BaSrHf₂O₆ (Fm-3m, cubic) / MACE-MPA-0 (machine-learned potential) / volume: 14.5 Å³ per atom
NiCu2Al (F-43m) / EAM (force field) / volume: 13.0 Å³ per atom
Na₃LiNb₄O₁₂ (R3, rhombohedral) / SevenNet-l3i5 (machine-learned potential) / volume: 12.3 Å³ per atom
Zn₄TeS₃ (P-43m, cubic) / MACE-MPA-0+D3(BJ) (machine-learned potential) / volume: 21.7 Å³ per atom
TiMoWReS₈ (Pmm2, orthorhombic) / GFN1-xTB (tight binding) (remark: doubtful: it relaxed to a cell whose proportions differ from the given one's by over 8%) / volume: 17.0 Å³ per atom
tetragonal BaTiO₃ (P4mm, tetragonal) / r²SCAN / volume: 13.0 Å³ per atom [lab value: volume 12.85 Å³/atom (diffraction)]
SnSiGe₂ (P-4m2, tetragonal) / r²SCAN / volume: 24.8 Å³ per atom
SnHf₃O₈ (P2, monoclinic) / GGA-PBEsol / volume: 12.0 Å³ per atom
cubic SrTiO3 (Pm-3m) / PBEsol+U / volume: 12.1 Å³ per atom [lab value: volume 11.85 Å³/atom (diffraction)]
MgCdHgZnS₄ (P3, trigonal) / PET-MAD-S 1.6 (machine-learned potential) / volume: 23.4 Å³ per atom
AlSb (I-4m2, tetragonal) / PBE+D3(BJ)-ATM / volume: 29.1 Å³ per atom [lab value: AlSb (F-43m): volume 28.86 Å³/atom (diffraction)]
Y₃Sc₄N₇ (C2/m, monoclinic) / PET-OMAD-S (machine-learned potential) / volume: 12.5 Å³ per atom
SiWO4 (Cmmm) / PET-OMAD-S (machine-learned potential) / volume: 9.4 Å³ per atom
In₂GaAlSb₄ (Pm, monoclinic) / MACE-MPA-0 (machine-learned potential) / volume: 32.9 Å³ per atom
In₃Ga₂Al₃P₃N₅ (Cm, monoclinic) / vdW-DF / volume: 17.0 Å³ per atom
In₂PAs (P3m1, trigonal) / PET-OMAD-S+D3(BJ) (machine-learned potential) / volume: 26.0 Å³ per atom
ZnSnSbP (Cc, monoclinic) / GGA-PBEsol / volume: 26.3 Å³ per atom
Rb8Se3S (Pm-3m) / GGA-PBE / volume: 43.4 Å³ per atom
InGaS₂ (R3m, rhombohedral) / PBE+D3(BJ) / volume: 23.7 Å³ per atom
Al₂SbAs (P-4m2, tetragonal) / LAK / volume: 27.0 Å³ per atom
alpha-WP₂ / PET-MAD-S 1.6 (machine-learned potential) / volume: 14.7 Å³ per atom [lab value: volume 14.60 Å³/atom (diffraction)]
Ta₃As₂P (Imm2, orthorhombic) / GGA-PBEsol / volume: 16.6 Å³ per atom
Sn₄GeSi₄C₃ (Cm, monoclinic) / GGA-PBE / volume: 19.5 Å³ per atom
CuAu-ordered InGaP₂ / GFN1-xTB (tight binding) / volume: 24.1 Å³ per atom
Lu₂Si₃N₄O₃ (P-42₁m, tetragonal) / MACE-MPA-0 (machine-learned potential) / volume: 11.6 Å³ per atom
Hg₄SeSTe₂ (Pm, monoclinic) / PET-OMat-S (machine-learned potential) / volume: 32.9 Å³ per atom
LaYAl₂O₆ (R32, rhombohedral) / GGA-PBE / volume: 10.8 Å³ per atom
MnRh2O4 (Fd-3m) / MACE-MPA-0 (machine-learned potential) (remark: not the ground state) / volume: 11.9 Å³ per atom
1T-RhTe2 (P-3m1) / GGA-PBEsol / volume: 23.2 Å³ per atom [lab value: RhTe2 (Pa-3): volume 22.27 Å³/atom (diffraction)]
NaBi (P4/mmm) / GGA-PBEsol / volume: 27.8 Å³ per atom
Y₂ScGaN₄ (Cm, monoclinic) / r²SCAN / volume: 12.8 Å³ per atom
Bi₂SSeTe (R3m, rhombohedral) / PBE+D3(BJ) / volume: 28.7 Å³ per atom